| formula | space group | case | theory | remark | result | observed |
|---|---|---|---|---|---|---|
| Rh$_2$ZnGe(110) surface | Fm$\bar{3}$m | - | RPA, on RPBE's structures | - | ΔE$_{ads}$ of CO at the RPA level -1.33 eV | - |
| Sc3CP | Cmcm | - | DFT-r2SCAN | - | atomic volume 17 Å^3/atom | - |
| AgGaSeS | Cc | - | HSE06+D3 | - | computed energy gap 1.9 eV | AgGaSeS (alloy, I-42d): band gap 2.33 eV (nanostructure, UV-vis absorption edge extrapolation) |
| GdMg$_2$Au(010) surface | Cmcm | - | DFT-r2SCAN | - | surface energy per unit area 1.0 J/m2 | - |
| Ti$_4$PN$_2$ | Cmcm | - | DFT-r2SCAN | - | formation energy from the elements -1.6 eV atom⁻¹ | - |
| La$_2$Rh$_2$In | P4/mbm | - | DFT-r2SCAN | - | crystallographic density D$_x$ 8.50 g/cm^3; signed distance to the hull of all other phases (positive above) 37 meV atom⁻¹; energy of cohesion 5.01 eV atom⁻¹; total DOS at the Fermi energy 0.56 per eV per atom | - |
| AgSn$_2$Sb$_3$(001) surface | Immm | - | DFT-r2SCAN | - | workfunction 4.5 eV | - |
| In$_{24}$IrAs$_7$Se$_{48}$ | P1 | - | r2SCAN+rVV10 | - | formation energy from the elements -0.5 eV atom⁻¹ | - |
| YPtAl(010) surface | Pnma | - | RPA, on RPBE's structures | - | RPA adsorption energy of H -0.73 eV | - |
| stannite Cu2ZnGeS4 | I-42m | - | DFT-HSE06 | - | computed smallest direct band-gap energy E$_g$,dir 1.64 eV; computed band gap including spin-orbit coupling 1.63 eV | band gap 2.25 eV (stannite, 300 K, direct) |
| Y$_7$Al$_{24}$TiO$_{48}$ | C2 | - | DFT-r2SCAN | - | crystallographic density D$_x$ 4.09 g/cm^3; signed distance to the hull of all other phases (positive above) 54 meV atom⁻¹; energy of cohesion 6.61 eV atom⁻¹ | - |
| Sc3TaRu4 | I4/mmm | (100) surface | DFT-r2SCAN | - | surface energy per unit area 2.4 J/m2 | - |
| Sb$_4$Se$_3$(0001) surface | R$\bar{3}$m | - | r2SCAN+rVV10 | - | surface energy per unit area 0.2 J/m2 | - |
| Gd$_2$Te$_5$ | Cmcm | - | vdW-DF-cx | - | atomic volume 29 Å^3/atom | - |
| Sr$_4$Ti$_3$O$_{10}$ | I4/mmm | - | r2SCAN, of the electrons alone, at long wavelengths | - | index of refraction 2.257; linear birefringence 0.038 | - |
| W$_3$Re(211) surface | Pm$\bar{3}$n | - | DFT-r2SCAN | - | workfunction 4.6 eV | - |
| NbMo$_2$O$_8$ | C2/m | - | r2SCAN+rVV10 | - | area-normalized exfoliation energy 33.0 meV/Å^2 | - |
| β-BaMo$_2$TeO$_9$ | - | - | r2SCAN+rVV10 | - | formation energy from the elements -2.2 eV atom⁻¹ | - |
| LiCr(CO$_3$)$_2$ | R$\bar{3}$ | - | r2SCAN+U | - | bulk modulus 84 GPa | - |
| Ti$_8$Pb | I4/mmm | - | DFT-r2SCAN | the magnetic order is undecided | net magnetization 0.0 Bohr magnetons per atom | - |
| InGeSe | R$\bar{3}$m | - | DFT-HSE06 | - | atomic volume 29 Å^3/atom | - |
| CdIn2SnN4 | I-42m | - | DFT-r2SCAN | - | modulus of rigidity (G) 52 GPa; tensile modulus 139 GPa | - |
| WP | P-6m2 | - | DFT-r2SCAN | - | atomic volume 14 Å^3/atom | WP (Pnma): volume 14.39 Å³/atom (diffraction) |
| MnNb$_3$O$_6$ | C2/m | - | DFT-r2SCAN | - | formation energy from the elements -2.5 eV atom⁻¹ | - |
| MgCd2Se2S | Cc | - | DFT-r2SCAN | - | formation energy from the elements -1.0 eV atom⁻¹ | - |
| Lu2MoO6 | C2/c | (110) surface | DFT-r2SCAN | about 1.5 eV less on a face of like energy | χ (semilocal DFT) 5.89 eV; ionization energy (IE) calculated with a semilocal XC functional 8.18 eV | - |
| Dy2Pt3Si5 | Ibam | - | DFT-r2SCAN | - | modulus of rigidity (G) 68 GPa; tensile modulus 178 GPa | - |
| Zr$_6$FeBi$_2$ | P$\bar{6}$2m | - | DFT (LDA) | - | modulus of rigidity (G) 60 GPa; tensile modulus 155 GPa | - |
| rhombohedral Ge$_4$Sb$_2$Te$_7$ | - | - | DFT-HSE06 | - | computed energy gap 0.5 eV | - |
| Ti3ZnO | Cmcm | - | DFT-r2SCAN | - | particle elongation (Gibbs–Wulff construction) 1.04; Wulff shape flatness 1.03; Wulff area ratio A$_{hkl}$/A$_{total}$ for the dominant form 33 %; average surface energy γ$_{avg}$ of the Wulff particle 2.014 J/m2; formation energy E$_f$ of 5 nm NPs -1.090 eV atom⁻¹; sphericity of the equilibrium crystal shape 0.95 | - |
| Sr(NO$_3$)$_2$ | Pa$\bar{3}$ | - | DD-RSH-CAM with spin-orbit coupling | - | computed energy gap 9.3 eV | - |
| Sr2Mg16Ga | R3m | interstitial H | DFT-r2SCAN | - | binding energy for single-H insertion 0.14 eV; change in cell volume induced by one extra hydrogen atom -0.2 Å³; M$_{tot}$(host cell + one H atom) − M$_{tot}$(host cell) 0.00 μ_B | - |